DyPSe4 (P-1) | HSE06+D3 | κ_L along a at 300 K (HSE06, BTE) 2.18 W/m·K | HSE06 phonon thermal conductivity in the b direction at 300 K from Boltzmann transport theory 1.80 W/m·K | phonon thermal conductivity along c at 300 K from Boltzmann transport calculations with the HSE06 hybrid functional 1.00 W/m·K | 4-phonon scattering normalised by total scattering for heat-transporting modes at 300 K (phonon Boltzmann equation, HSE06 hybrid DFT) 7.0 % | κ_ph at 300 K along the most thermally conductive direction, from the BTE at the HSE06 level 2.20 W/m·K | phonon MFP at 50% of cumulative κ_L at 300 K from the HSE06 Boltzmann transport equation 28.3 nm
inverse spinel Zn2SnO4 (No. 74) | HSE06 hybrid DFT | κ_L along a at 300 K (HSE06, BTE) 10.98 W/m·K | HSE06 phonon thermal conductivity in the b direction at 300 K from Boltzmann transport theory 14.43 W/m·K | phonon thermal conductivity along c at 300 K from Boltzmann transport calculations with the HSE06 hybrid functional 10.83 W/m·K | phonon MFP at 50% of cumulative κ_L at 300 K from the HSE06 Boltzmann transport equation 128.8 nm | isotopically pure mean κ_L at 300 K (HSE06, BTE) 12.29 W/m·K | 4-phonon scattering normalised by total scattering for heat-transporting modes at 300 K (phonon Boltzmann equation, HSE06 hybrid DFT) 6.9 %
beta-CrPO4 | HSE06 hybrid DFT (remark: without scattering by spins) | κ_L along a at 300 K (HSE06, BTE) 36.46 W/m·K | HSE06 phonon thermal conductivity in the b direction at 300 K from Boltzmann transport theory 28.56 W/m·K | phonon thermal conductivity along c at 300 K from Boltzmann transport calculations with the HSE06 hybrid functional 27.22 W/m·K | isotopically pure mean κ_L at 300 K (HSE06, BTE) 30.96 W/m·K | κ_ph at 300 K along the most thermally conductive direction, from the BTE at the HSE06 level 36.46 W/m·K
V2O3F3 (No. 1) | HSE06 hybrid DFT (remark: without scattering by spins) | κ_L along a at 300 K (HSE06, BTE) 4.32 W/m·K | HSE06 phonon thermal conductivity in the b direction at 300 K from Boltzmann transport theory 4.41 W/m·K | phonon thermal conductivity along c at 300 K from Boltzmann transport calculations with the HSE06 hybrid functional 4.30 W/m·K | isotopically pure mean κ_L at 300 K (HSE06, BTE) 4.73 W/m·K | κ_ph at 300 K along the most thermally conductive direction, from the BTE at the HSE06 level 5.58 W/m·K
double perovskite Ca2ScTaO6 | HSE06 hybrid DFT | κ_L along a at 300 K (HSE06, BTE) 5.01 W/m·K | HSE06 phonon thermal conductivity in the b direction at 300 K from Boltzmann transport theory 4.54 W/m·K | phonon thermal conductivity along c at 300 K from Boltzmann transport calculations with the HSE06 hybrid functional 5.08 W/m·K | phonon MFP at 50% of cumulative κ_L at 300 K from the HSE06 Boltzmann transport equation 34.9 nm | isotopically pure mean κ_L at 300 K (HSE06, BTE) 4.90 W/m·K | 4-phonon scattering normalised by total scattering for heat-transporting modes at 300 K (phonon Boltzmann equation, HSE06 hybrid DFT) 8.5 %
CuAlTe2 (I-42d) | HSE06 hybrid DFT | κ_L along a at 300 K (HSE06, BTE) 8.34 W/m·K | HSE06 phonon thermal conductivity in the b direction at 300 K from Boltzmann transport theory 8.34 W/m·K | phonon thermal conductivity along c at 300 K from Boltzmann transport calculations with the HSE06 hybrid functional 8.49 W/m·K | phonon MFP at 50% of cumulative κ_L at 300 K from the HSE06 Boltzmann transport equation 137.9 nm | isotopically pure mean κ_L at 300 K (HSE06, BTE) 8.54 W/m·K | 4-phonon scattering normalised by total scattering for heat-transporting modes at 300 K (phonon Boltzmann equation, HSE06 hybrid DFT) 16.0 % [experiment: thermal conductivity = 0.032 W/(cm K) (chalcopyrite), thermal conductivity = 5.6 W/(m K) (300 K, less the electrons' part)]
Mg2ZnAs2 (No. 156) | HSE06 hybrid DFT | κ_L along a at 300 K (HSE06, BTE) 1.99 W/m·K | HSE06 phonon thermal conductivity in the b direction at 300 K from Boltzmann transport theory 1.99 W/m·K | phonon thermal conductivity along c at 300 K from Boltzmann transport calculations with the HSE06 hybrid functional 1.21 W/m·K | phonon MFP at 50% of cumulative κ_L at 300 K from the HSE06 Boltzmann transport equation 7.7 nm | isotopically pure mean κ_L at 300 K (HSE06, BTE) 1.75 W/m·K | 4-phonon scattering normalised by total scattering for heat-transporting modes at 300 K (phonon Boltzmann equation, HSE06 hybrid DFT) 11.9 %
B4C (No. 8) | HSE06 hybrid DFT | κ_L along a at 300 K (HSE06, BTE) 168.09 W/m·K | HSE06 phonon thermal conductivity in the b direction at 300 K from Boltzmann transport theory 173.60 W/m·K | phonon thermal conductivity along c at 300 K from Boltzmann transport calculations with the HSE06 hybrid functional 171.93 W/m·K | phonon MFP at 50% of cumulative κ_L at 300 K from the HSE06 Boltzmann transport equation 458.2 nm | isotopically pure mean κ_L at 300 K (HSE06, BTE) 201.87 W/m·K | 4-phonon scattering normalised by total scattering for heat-transporting modes at 300 K (phonon Boltzmann equation, HSE06 hybrid DFT) 0.9 % [experiment: B4C (B4C type, R-3m): thermal conductivity = 27 W/(m K); B4C (R-3m): thermal conductivity = 27.63 W/(m K)]
CuCo4InSe8 (No. 216) | HSE06 hybrid DFT | κ_L along a at 300 K (HSE06, BTE) 9.60 W/m·K | HSE06 phonon thermal conductivity in the b direction at 300 K from Boltzmann transport theory 9.60 W/m·K | phonon thermal conductivity along c at 300 K from Boltzmann transport calculations with the HSE06 hybrid functional 9.60 W/m·K | phonon MFP at 50% of cumulative κ_L at 300 K from the HSE06 Boltzmann transport equation 118.2 nm | isotopically pure mean κ_L at 300 K (HSE06, BTE) 9.74 W/m·K | 4-phonon scattering normalised by total scattering for heat-transporting modes at 300 K (phonon Boltzmann equation, HSE06 hybrid DFT) 5.1 %
alpha-VO(SO4) | HSE06+D3 (remark: without scattering by spins) | κ_L along a at 300 K (HSE06, BTE) 15.11 W/m·K | HSE06 phonon thermal conductivity in the b direction at 300 K from Boltzmann transport theory 15.11 W/m·K | phonon thermal conductivity along c at 300 K from Boltzmann transport calculations with the HSE06 hybrid functional 4.29 W/m·K | κ_ph at 300 K along the most thermally conductive direction, from the BTE at the HSE06 level 15.11 W/m·K | isotopically pure mean κ_L at 300 K (HSE06, BTE) 11.54 W/m·K
dolomite-type BaSn(BO3)2 | HSE06 hybrid DFT | κ_L along a at 300 K (HSE06, BTE) 5.56 W/m·K | HSE06 phonon thermal conductivity in the b direction at 300 K from Boltzmann transport theory 5.56 W/m·K | phonon thermal conductivity along c at 300 K from Boltzmann transport calculations with the HSE06 hybrid functional 2.76 W/m·K | phonon MFP at 50% of cumulative κ_L at 300 K from the HSE06 Boltzmann transport equation 30.4 nm | isotopically pure mean κ_L at 300 K (HSE06, BTE) 4.68 W/m·K | 4-phonon scattering normalised by total scattering for heat-transporting modes at 300 K (phonon Boltzmann equation, HSE06 hybrid DFT) 13.4 % [experiment: thermal conductivity = 5.4 W/(m K) (commercial low-temperature co-fired ceramic), thermal conductivity = 5.4 W/(m K) (low-temperature cofired ceramic)]
FeO (No. 15) | HSE06 hybrid DFT (remark: without scattering by spins) | κ_L along a at 300 K (HSE06, BTE) 8.09 W/m·K | HSE06 phonon thermal conductivity in the b direction at 300 K from Boltzmann transport theory 8.95 W/m·K | phonon thermal conductivity along c at 300 K from Boltzmann transport calculations with the HSE06 hybrid functional 6.36 W/m·K | isotopically pure mean κ_L at 300 K (HSE06, BTE) 8.16 W/m·K | κ_ph at 300 K along the most thermally conductive direction, from the BTE at the HSE06 level 9.39 W/m·K [experiment: FeO (Fm-3m): thermal conductivity = 2.3 W/(m K) (polycrystal, 298 K, laser flash); FeO (wustite, Fm-3m): thermal conductivity = 10 W/(m K) (296 K)]
Y4Zr3O12 (P-1) | HSE06 hybrid DFT | κ_L along a at 300 K (HSE06, BTE) 6.11 W/m·K | HSE06 phonon thermal conductivity in the b direction at 300 K from Boltzmann transport theory 7.02 W/m·K | phonon thermal conductivity along c at 300 K from Boltzmann transport calculations with the HSE06 hybrid functional 5.35 W/m·K | phonon MFP at 50% of cumulative κ_L at 300 K from the HSE06 Boltzmann transport equation 53.1 nm | isotopically pure mean κ_L at 300 K (HSE06, BTE) 6.23 W/m·K | 4-phonon scattering normalised by total scattering for heat-transporting modes at 300 K (phonon Boltzmann equation, HSE06 hybrid DFT) 3.9 %
LiGeBO4 (I-4) | HSE06 hybrid DFT | κ_L along a at 300 K (HSE06, BTE) 20.24 W/m·K | HSE06 phonon thermal conductivity in the b direction at 300 K from Boltzmann transport theory 20.24 W/m·K | phonon thermal conductivity along c at 300 K from Boltzmann transport calculations with the HSE06 hybrid functional 20.36 W/m·K | phonon MFP at 50% of cumulative κ_L at 300 K from the HSE06 Boltzmann transport equation 63.1 nm | isotopically pure mean κ_L at 300 K (HSE06, BTE) 21.10 W/m·K | 4-phonon scattering normalised by total scattering for heat-transporting modes at 300 K (phonon Boltzmann equation, HSE06 hybrid DFT) 4.2 %
GdBiTe3 (No. 160) | HSE06+D3 (remark: without scattering by spins) | κ_L along a at 300 K (HSE06, BTE) 3.17 W/m·K | HSE06 phonon thermal conductivity in the b direction at 300 K from Boltzmann transport theory 3.17 W/m·K | phonon thermal conductivity along c at 300 K from Boltzmann transport calculations with the HSE06 hybrid functional 1.85 W/m·K | κ_ph at 300 K along the most thermally conductive direction, from the BTE at the HSE06 level 3.17 W/m·K | isotopically pure mean κ_L at 300 K (HSE06, BTE) 2.76 W/m·K
Ba2V3O9 (P21) | HSE06 hybrid DFT (remark: without scattering by spins) | κ_L along a at 300 K (HSE06, BTE) 0.66 W/m·K | HSE06 phonon thermal conductivity in the b direction at 300 K from Boltzmann transport theory 1.03 W/m·K | phonon thermal conductivity along c at 300 K from Boltzmann transport calculations with the HSE06 hybrid functional 0.88 W/m·K | isotopically pure mean κ_L at 300 K (HSE06, BTE) 0.85 W/m·K | κ_ph at 300 K along the most thermally conductive direction, from the BTE at the HSE06 level 1.03 W/m·K
margarosanite (Ca2PbSi3O9) | HSE06 hybrid DFT | κ_L along a at 300 K (HSE06, BTE) 1.78 W/m·K | HSE06 phonon thermal conductivity in the b direction at 300 K from Boltzmann transport theory 1.72 W/m·K | phonon thermal conductivity along c at 300 K from Boltzmann transport calculations with the HSE06 hybrid functional 1.54 W/m·K | phonon MFP at 50% of cumulative κ_L at 300 K from the HSE06 Boltzmann transport equation 20.5 nm | isotopically pure mean κ_L at 300 K (HSE06, BTE) 1.72 W/m·K | 4-phonon scattering normalised by total scattering for heat-transporting modes at 300 K (phonon Boltzmann equation, HSE06 hybrid DFT) 9.2 %
BaMgCrF7 (P21/c) | HSE06 hybrid DFT (remark: without scattering by spins) | κ_L along a at 300 K (HSE06, BTE) 1.58 W/m·K | HSE06 phonon thermal conductivity in the b direction at 300 K from Boltzmann transport theory 1.75 W/m·K | phonon thermal conductivity along c at 300 K from Boltzmann transport calculations with the HSE06 hybrid functional 2.05 W/m·K | isotopically pure mean κ_L at 300 K (HSE06, BTE) 1.80 W/m·K | κ_ph at 300 K along the most thermally conductive direction, from the BTE at the HSE06 level 2.08 W/m·K
PaVO5 (No. 15) | HSE06 hybrid DFT | κ_L along a at 300 K (HSE06, BTE) 3.04 W/m·K | HSE06 phonon thermal conductivity in the b direction at 300 K from Boltzmann transport theory 1.10 W/m·K | phonon thermal conductivity along c at 300 K from Boltzmann transport calculations with the HSE06 hybrid functional 3.14 W/m·K | phonon MFP at 50% of cumulative κ_L at 300 K from the HSE06 Boltzmann transport equation 13.1 nm | isotopically pure mean κ_L at 300 K (HSE06, BTE) 2.47 W/m·K | 4-phonon scattering normalised by total scattering for heat-transporting modes at 300 K (phonon Boltzmann equation, HSE06 hybrid DFT) 30.9 %
ZnPt3O6 (No. 65) | HSE06 hybrid DFT | κ_L along a at 300 K (HSE06, BTE) 22.33 W/m·K | HSE06 phonon thermal conductivity in the b direction at 300 K from Boltzmann transport theory 16.93 W/m·K | phonon thermal conductivity along c at 300 K from Boltzmann transport calculations with the HSE06 hybrid functional 30.64 W/m·K | phonon MFP at 50% of cumulative κ_L at 300 K from the HSE06 Boltzmann transport equation 116.7 nm | isotopically pure mean κ_L at 300 K (HSE06, BTE) 23.66 W/m·K | 4-phonon scattering normalised by total scattering for heat-transporting modes at 300 K (phonon Boltzmann equation, HSE06 hybrid DFT) 11.6 %
PbZn2SiN4 (No. 31) | HSE06 hybrid DFT | κ_L along a at 300 K (HSE06, BTE) 32.60 W/m·K | HSE06 phonon thermal conductivity in the b direction at 300 K from Boltzmann transport theory 25.48 W/m·K | phonon thermal conductivity along c at 300 K from Boltzmann transport calculations with the HSE06 hybrid functional 30.78 W/m·K | phonon MFP at 50% of cumulative κ_L at 300 K from the HSE06 Boltzmann transport equation 513.5 nm | isotopically pure mean κ_L at 300 K (HSE06, BTE) 30.28 W/m·K | 4-phonon scattering normalised by total scattering for heat-transporting modes at 300 K (phonon Boltzmann equation, HSE06 hybrid DFT) 3.6 %
K2HgSe2 (I4/mmm) | HSE06 hybrid DFT | κ_L along a at 300 K (HSE06, BTE) 1.30 W/m·K | HSE06 phonon thermal conductivity in the b direction at 300 K from Boltzmann transport theory 1.30 W/m·K | phonon thermal conductivity along c at 300 K from Boltzmann transport calculations with the HSE06 hybrid functional 1.10 W/m·K | phonon MFP at 50% of cumulative κ_L at 300 K from the HSE06 Boltzmann transport equation 13.6 nm | isotopically pure mean κ_L at 300 K (HSE06, BTE) 1.24 W/m·K | 4-phonon scattering normalised by total scattering for heat-transporting modes at 300 K (phonon Boltzmann equation, HSE06 hybrid DFT) 29.2 %
ordered Mg0.2Hg0.8Te (No. 119) | HSE06 hybrid DFT (remark: k-mesh untested) | κ_L along a at 300 K (HSE06, BTE) 1.10 W/m·K | HSE06 phonon thermal conductivity in the b direction at 300 K from Boltzmann transport theory 1.10 W/m·K | phonon thermal conductivity along c at 300 K from Boltzmann transport calculations with the HSE06 hybrid functional 0.89 W/m·K | isotopically pure mean κ_L at 300 K (HSE06, BTE) 1.04 W/m·K | κ_ph at 300 K along the most thermally conductive direction, from the BTE at the HSE06 level 1.10 W/m·K
Mn4Ta2O9 (P-3c1) | HSE06 hybrid DFT (remark: without scattering by spins) | κ_L along a at 300 K (HSE06, BTE) 3.52 W/m·K | HSE06 phonon thermal conductivity in the b direction at 300 K from Boltzmann transport theory 3.52 W/m·K | phonon thermal conductivity along c at 300 K from Boltzmann transport calculations with the HSE06 hybrid functional 4.13 W/m·K | isotopically pure mean κ_L at 300 K (HSE06, BTE) 3.73 W/m·K | κ_ph at 300 K along the most thermally conductive direction, from the BTE at the HSE06 level 4.13 W/m·K
LiBeP (No. 129) | HSE06 hybrid DFT | κ_L along a at 300 K (HSE06, BTE) 11.30 W/m·K | HSE06 phonon thermal conductivity in the b direction at 300 K from Boltzmann transport theory 11.30 W/m·K | phonon thermal conductivity along c at 300 K from Boltzmann transport calculations with the HSE06 hybrid functional 5.29 W/m·K | phonon MFP at 50% of cumulative κ_L at 300 K from the HSE06 Boltzmann transport equation 14.0 nm | isotopically pure mean κ_L at 300 K (HSE06, BTE) 9.41 W/m·K | 4-phonon scattering normalised by total scattering for heat-transporting modes at 300 K (phonon Boltzmann equation, HSE06 hybrid DFT) 13.7 %
Y2HfO5 (Cmcm) | HSE06 hybrid DFT | κ_L along a at 300 K (HSE06, BTE) 11.99 W/m·K | HSE06 phonon thermal conductivity in the b direction at 300 K from Boltzmann transport theory 8.10 W/m·K | phonon thermal conductivity along c at 300 K from Boltzmann transport calculations with the HSE06 hybrid functional 12.78 W/m·K | phonon MFP at 50% of cumulative κ_L at 300 K from the HSE06 Boltzmann transport equation 61.3 nm | isotopically pure mean κ_L at 300 K (HSE06, BTE) 10.98 W/m·K | 4-phonon scattering normalised by total scattering for heat-transporting modes at 300 K (phonon Boltzmann equation, HSE06 hybrid DFT) 5.0 %
CuInGeSe4 (No. 82) | HSE06 hybrid DFT | κ_L along a at 300 K (HSE06, BTE) 4.13 W/m·K | HSE06 phonon thermal conductivity in the b direction at 300 K from Boltzmann transport theory 4.13 W/m·K | phonon thermal conductivity along c at 300 K from Boltzmann transport calculations with the HSE06 hybrid functional 6.61 W/m·K | phonon MFP at 50% of cumulative κ_L at 300 K from the HSE06 Boltzmann transport equation 96.3 nm | isotopically pure mean κ_L at 300 K (HSE06, BTE) 5.02 W/m·K | 4-phonon scattering normalised by total scattering for heat-transporting modes at 300 K (phonon Boltzmann equation, HSE06 hybrid DFT) 15.6 %
ordered In0.5Al0.5Sb (No. 115) | HSE06 hybrid DFT | κ_L along a at 300 K (HSE06, BTE) 19.59 W/m·K | HSE06 phonon thermal conductivity in the b direction at 300 K from Boltzmann transport theory 19.59 W/m·K | phonon thermal conductivity along c at 300 K from Boltzmann transport calculations with the HSE06 hybrid functional 15.25 W/m·K | phonon MFP at 50% of cumulative κ_L at 300 K from the HSE06 Boltzmann transport equation 250.7 nm | isotopically pure mean κ_L at 300 K (HSE06, BTE) 18.30 W/m·K | 4-phonon scattering normalised by total scattering for heat-transporting modes at 300 K (phonon Boltzmann equation, HSE06 hybrid DFT) 15.1 %
ScInS3 (No. 36) | HSE06+D3 | κ_L along a at 300 K (HSE06, BTE) 8.68 W/m·K | HSE06 phonon thermal conductivity in the b direction at 300 K from Boltzmann transport theory 1.70 W/m·K | phonon thermal conductivity along c at 300 K from Boltzmann transport calculations with the HSE06 hybrid functional 6.25 W/m·K | 4-phonon scattering normalised by total scattering for heat-transporting modes at 300 K (phonon Boltzmann equation, HSE06 hybrid DFT) 11.1 % | κ_ph at 300 K along the most thermally conductive direction, from the BTE at the HSE06 level 8.68 W/m·K | phonon MFP at 50% of cumulative κ_L at 300 K from the HSE06 Boltzmann transport equation 62.8 nm
delafossite CuGaO2 | HSE06 hybrid DFT | κ_L along a at 300 K (HSE06, BTE) 24.24 W/m·K | HSE06 phonon thermal conductivity in the b direction at 300 K from Boltzmann transport theory 24.24 W/m·K | phonon thermal conductivity along c at 300 K from Boltzmann transport calculations with the HSE06 hybrid functional 44.75 W/m·K | phonon MFP at 50% of cumulative κ_L at 300 K from the HSE06 Boltzmann transport equation 149.5 nm | isotopically pure mean κ_L at 300 K (HSE06, BTE) 31.60 W/m·K | 4-phonon scattering normalised by total scattering for heat-transporting modes at 300 K (phonon Boltzmann equation, HSE06 hybrid DFT) 8.6 %
orthorhombic ZnTa2O6 | HSE06 hybrid DFT | κ_L along a at 300 K (HSE06, BTE) 3.10 W/m·K | HSE06 phonon thermal conductivity in the b direction at 300 K from Boltzmann transport theory 2.36 W/m·K | phonon thermal conductivity along c at 300 K from Boltzmann transport calculations with the HSE06 hybrid functional 3.91 W/m·K | phonon MFP at 50% of cumulative κ_L at 300 K from the HSE06 Boltzmann transport equation 19.8 nm | isotopically pure mean κ_L at 300 K (HSE06, BTE) 3.16 W/m·K | 4-phonon scattering normalised by total scattering for heat-transporting modes at 300 K (phonon Boltzmann equation, HSE06 hybrid DFT) 10.4 %
CuZn2V2O8 (P-1) | HSE06 hybrid DFT (remark: without scattering by spins) | κ_L along a at 300 K (HSE06, BTE) 6.76 W/m·K | HSE06 phonon thermal conductivity in the b direction at 300 K from Boltzmann transport theory 5.81 W/m·K | phonon thermal conductivity along c at 300 K from Boltzmann transport calculations with the HSE06 hybrid functional 4.01 W/m·K | isotopically pure mean κ_L at 300 K (HSE06, BTE) 5.55 W/m·K | κ_ph at 300 K along the most thermally conductive direction, from the BTE at the HSE06 level 7.13 W/m·K